Calculated properties

Within r2SCAN+rVV10, FeOF in Amm2 is found to have a net magnetic moment μ of 0.00 μB per atom.
Within DFT-PBE, PuNi3-type GdFe3 in R-3m is found to have an enthalpy of formation of -0.06 eV/atom. Experiment gives GdFe3 (R-3m) a formation enthalpy of -37.2 kJ/mol (298 K, solution calorimetry in molten Al).
Within DFT-r2SCAN, orthorhombic AgMnF3 in Pnma is found to have a volume of 13.4 Å³/atom.
Within DFT-r2SCAN, perovskite CdHfO<sub>3</sub> is found to have a net magnetic moment μ of 0.00 μB per atom.